- tetragonal sodium indate (space group No. 122): r²SCAN+D3(BJ) (remark: doubtful: it relaxed to a cell whose proportions differ from the given one's by over 8%) lowest optical phonon at the zone centre (negative if imaginary) 154.1 cm⁻¹, mean electronic relative permittivity 3.514, long-wavelength refractive index (mean over directions) 1.875
- La2NiAs2 (space group I4/mmm): HSE12 density of states within about 0.2 eV of the Fermi level 0.104 states/eV per atom
- triclinic NbS2IBr (space group No. 2): MACE-MPA-0+D3(BJ) (machine-learned potential) formation energy -0.98 eV per atom
- orthorhombic MnAlPb (space group No. 62): PBEsol calculated band gap 0.00 eV
- LaYO4 (space group Cm): PBEsol transverse speed of sound in a polycrystal 3.134 km/s, elastic Debye temperature 435.7 K
- cubic Sr2RuAlO6 (space group No. 225): HSE12s (remark: not the ground state) calculated band gap 2.37 eV
- tetragonal Ru2PtAl3 (space group No. 123): PET-OMat-S (machine-learned potential) (remark: without LO-TO splitting) highest zone-center phonon 352 cm⁻¹
- monoclinic In3GaP3As (space group No. 8), +2.4% equibiaxial strain in (001): GW (G₀W₀@r²SCAN) calculated band gap 0.85 eV
- monoclinic BiInS3 (space group No. 11), +1.6% equibiaxial strain in (010): r2SCAN (remark: doubtful: two programs disagree under PBEsol) lattice constant c 10.19 Å
- ilmenite cadmium metastannate, uniaxial strain ∥ [11-20]: +0.75%: evGW0@r²SCAN calculated smallest direct gap 2.750 eV; vs experiment: unstrained CdSnO3 (ilmenite, R-3): band gap 3.07 eV
- Cu3PtNi2 (space group P3m1): PET-OMat-S (machine-learned potential) elastic constant C44 54.30 GPa, Poisson's ratio (Hill average) 0.324, longitudinal speed of sound in a polycrystal 4.883 km/s, transverse speed of sound in a polycrystal 2.490 km/s, elastic Debye temperature 359.7 K
- BaZnS2O8 (space group R-3): r²SCAN+D4 lowest optical phonon at the zone centre (negative if imaginary) 96.51 cm⁻¹, mean electronic relative permittivity 2.845, long-wavelength refractive index (mean over directions) 1.687, birefringence (extraordinary less ordinary index) -0.026
- trigonal BaMgZn2Al2 (space group No. 164): r2SCAN volume 22.9 Å³ per atom
- CuAu-ordered CuInS2 (space group P-4m2): LDA volume 20.4 Å³ per atom; vs experiment: CuInS2 (I-42d): volume 21.04 Å³/atom (diffraction)
- tetragonal Cu3Ga (space group No. 139): r²SCAN+rVV10 density of states within about 0.2 eV of the Fermi level 0.280 states/eV per atom, mean Fermi velocity 11.62 10⁵ m/s
- rhombohedral MgPt2Zn2Ga2 (space group No. 166): PBEsol phonon-limited resistivity at 300 K 8.6 μΩ cm
- rhombohedral ScSnSbTe4 (space group No. 160): rev-vdW-DF2 formation energy -0.56 eV per atom
- trigonal Cu2Zn3 (space group No. 164): HSE03 calculated band gap 0.00 eV
- tetragonal Pb5S2Se3 (space group No. 139): LDA formation energy -0.58 eV per atom
- trigonal Sn3Ge2Si3 (space group No. 156), 1 GPa: OFR2 density of states within about 0.2 eV of the Fermi level 0.162 states/eV per atom
- cubic Ca3Zn (space group No. 221): r²SCAN-L density of states within about 0.2 eV of the Fermi level 1.171 states/eV per atom
- orthorhombic NaMg2InSe2S2 (space group No. 42): vdW-DF3-opt2 formation energy -1.13 eV per atom
- FeB-type HfSi (space group Pnma): PBEsol volume 16.7 Å³ per atom; vs experiment: volume 16.97 Å³/atom (diffraction)
- tetragonal MgZr2Sn (space group No. 139): r²SCAN+SOC density of states within about 0.2 eV of the Fermi level 0.558 states/eV per atom, mean Fermi velocity 4.497 10⁵ m/s